Computed values

With r2SCAN meta-GGA, we obtain for Zr6In2C5 (R-3m) a mean atomic volume of 15.7 A^3/atom. Calculations on GaRhSe$_{3}$ (Pnma) with r2SCAN meta-GGA yield a modulus of elasticity in shear of 19 GPa and a Young's modulus of 49 GPa. With r2SCAN meta-GGA, we obtain for the (101) AgAlSnSe$_{4}$ surface (I$\bar{4}$) a γ$_{surf}$ of 0.43 J m⁻². Calculations on YPd2Sb (I4/mmm) with r2SCAN meta-GGA yield a formation energy per atom of -0.90 eV/atom. Calculations on actinium sesquisulfide (I$\bar{4}$2d) with HSE06 hybrid DFT yield a density ρ of 6.62 g/cc and a formation energy ΔE$_{cp}$ relative to the most competing phases of 17 meV atom⁻¹. In experiments on Ac2S3 (cubic, I-43d), the density is 6.75 g/cm³ (298 K). With r2SCAN+rVV10, we obtain for LaYSe2F2 (R-3m) a modulus of elasticity in shear of 24 GPa and a Young's modulus of 63 GPa. With r2SCANh, we obtain for Bi3HfZrTa11O36 (P1) a density ρ of 8.79 g/cc. Calculations on Ni$_{3}$Be (I4/mmm) with r2SCAN meta-GGA yield a bulk modulus B$_{0}$ of 206 GPa. Calculations on Co$_{2}$GeO$_{6}$ (P4$_{2}$/mnm) with r2SCAN meta-GGA yield a modulus of elasticity in shear of 103 GPa and a Young's modulus of 274 GPa. Calculations on ScNiAs (Pnma) with r2SCANh yield a calculated band gap E$_{g}$ of 0.00 eV. With r2SCAN meta-GGA, we obtain for a dilute Cu dopant in Ti$_{9}$C$_{8}$ (R$\bar{3}$) a misfit volume of Cu of 9.0 Å^3. Calculations on Sc$_{2}$Si$_{3}$ (Cmcm) with r2SCAN meta-GGA yield a formation energy per atom of -0.59 eV/atom. Calculations on gallium monotelluride (P$\bar{3}$m1) with r2SCAN meta-GGA yield a calculated band gap E$_{g}$ of 0.91 eV. Experiment gives GaTe (monoclinic layered, C2/m) a band gap of 1.66 eV (photoluminescence). With rev-vdW-DF2, we obtain for Cs$_{2}$La$_{2}$S$_{3}$ (R$\bar{3}$m) a calculated band gap E$_{g}$ of 0.00 eV. Calculations on Pt$_{4}$Cu$_{3}$Au$_{12}$ (P6$_{3}$/m) with r2SCAN meta-GGA yield a density ρ of 17.96 g/cc, a formation energy ΔE$_{cp}$ relative to the most competing phases of 87 meV atom⁻¹, an atomisation energy per atom of 3.95 eV/atom and a density of states at the Fermi level of 0.32 per eV per atom. With HSE06 hybrid DFT, we obtain for neodymium aluminum oxide (Cmcm) (remark: 4f levels left out) a calculated band gap E$_{g}$ of 5.83 eV. Calculations on NaLiSiB$_{3}$ (R$\bar{3}$m) with HSE06 hybrid DFT yield a calculated direct band gap of 1.75 eV. Calculations on Li$_{16}$Zn$_{8}$Al$_{16}$Se$_{37}$S$_{2}$ (P1) with r2SCAN meta-GGA yield a net magnetization of 0.00 μB per atom. With r2SCAN meta-GGA, we obtain for SrCu$_{2}$Al$_{2}$ (I4/mmm) a density ρ of 4.67 g/cc, an atomisation energy per atom of 3.60 eV/atom and a density of states at the Fermi level of 0.492 per eV per atom. Calculations on CrFe$_{3}$As$_{4}$ (P$\bar{4}$2m) with r2SCAN meta-GGA yield a density ρ of 5.06 g/cc, a formation energy ΔE$_{cp}$ relative to the most competing phases of 292 meV atom⁻¹, an atomisation energy per atom of 3.51 eV/atom and a density of states at the Fermi level of 0.15 per eV per atom. Calculations on Ta$_{7}$W (Im$\bar{3}$m) with r2SCAN+rVV10 yield a mean atomic volume of 17.5 A^3/atom. With the study of doping limits (r2SCAN+rVV10, against HSE06's band edges), we obtain for tetraindium triselenide (Pnnm) a p-type Fermi level limit above E$_{v}$ of 0.27 eV and a depth of the n-type pinning level below the bottom of the conduction band of -0.22 eV. Calculations on Li3Zn2In3Se4S4 (P21/m) with HSE06 hybrid DFT yield a calculated direct band gap of 2.36 eV. With r2SCAN meta-GGA, we obtain for LiZnAsO$_{4}$ (I$\bar{4}$) a mean atomic volume of 12.8 A^3/atom. With r2SCAN+D4, we obtain for tungsten sulfide selenide (P$\bar{3}$m1) a formation energy per atom of -0.76 eV/atom. Calculations on Na$_{2}$Ba$_{4}$(O$_{2}$)$_{5}$ (C2/m) with HSE06 hybrid DFT yield a calculated direct band gap of 4.03 eV and a calculated electronic band gap E$_{g}$ with SOC included of 4.03 eV. With DD-RSH-CAM with r2SCAN's spin-orbit coupling, we obtain for K16Cd8Te15 (P1) a calculated band gap E$_{g}$ of 2.53 eV. Calculations on CdInBr$_{3}$ (Pnma) with r2SCAN+rVV10 yield a formation energy per atom of -0.89 eV/atom. With r2SCAN meta-GGA, we obtain for WNiP$_{8}$ (P$\bar{3}$1c) a density ρ of 5.53 g/cc, a formation energy ΔE$_{cp}$ relative to the most competing phases of 15 meV atom⁻¹, an atomisation energy per atom of 4.24 eV/atom and a density of states at the Fermi level of 0.17 per eV per atom. Calculations on Y$_{3}$Sc$_{2}$Ge$_{3}$ (P6$_{3}$/mcm) with revTPSS yield a mean atomic volume of 22.5 A^3/atom. Calculations on In$_{4}$Sn$_{3}$Ta$_{3}$S$_{20}$ (P1) with r2SCAN meta-GGA yield a bulk modulus B$_{0}$ of 23 GPa. With HSE06 hybrid DFT, we obtain for GdLuGaAlO$_{6}$ (I4$_{1}$/a) a calculated direct band gap of 5.62 eV, a density ρ of 7.32 g/cc and a formation energy ΔE$_{cp}$ relative to the most competing phases of 9 meV atom⁻¹.